DFT results

* ordered TiGa0.25Al0.75 in Pmmm, no. 47: MACE-MPA-0 (machine-learned potential) (remark: without LO-TO splitting) highest optical phonon frequency at Γ 310 cm-1
* MnSSe, ultrathin sheet: PBEsol density of electronic states g(E) within roughly 0.2 eV on either side of the Fermi level 0.435 states/eV per atom, spin polarization ratio near the Fermi energy -37.14 %, highest spin magnetic moment among all atomic sites 2.550 Bohr magnetons
* ordered In0.5Ga0.5P in P3m1, no. 156, +2% uniaxial strain along [0001], other dimensions held: HSE06@PBE calculated direct band gap 1.327 eV [lab value: unstrained In0.5Ga0.5P (alloy, F-43m): band gap 1.9 eV (295 K)]
* AlBN2 in P-4m2, no. 115, -1% biaxial strain in the (110) plane: r2SCAN+D3(BJ) conduction-band effective mass 0.41 m_0